* L12 LuPt3 (space group Pm-3m): SCAN volume 16.2 Å³ per atom [measured: volume 16.33 Å³/atom (diffraction)]
* CaC2-type lutetium dicarbide: rev-vdW-DF2 volume 12.6 Å³ per atom
* SrMn2As2 (space group P-3m1): PBE+D3 volume 21.4 Å³ per atom
* Al$_3$Pd$_2$Sm (space group P6/mmm, #191): HSEsol volume 17.4 Å³ per atom [measured: volume 17.76 Å³/atom (diffraction)]
* akimotoite (MgSiO3) (space group R-3): rVV10 volume 9.1 Å³ per atom [measured: volume 8.75 Å³/atom (diffraction)]
* perite (BiPbO$_2$Cl): vdW-DF2 volume 21.9 Å³ per atom [measured: volume 19.49 Å³/atom (diffraction)]
* stannite copper zinc germanium selenide: PBE0 volume 22.1 Å³ per atom [measured: volume 21.73 Å³/atom (diffraction)]
* GaVNi$_2$ (space group Fm$\bar{3}$m, #225): r2SCAN-L volume 12.0 Å³ per atom [measured: volume 12.23 Å³/atom (diffraction)]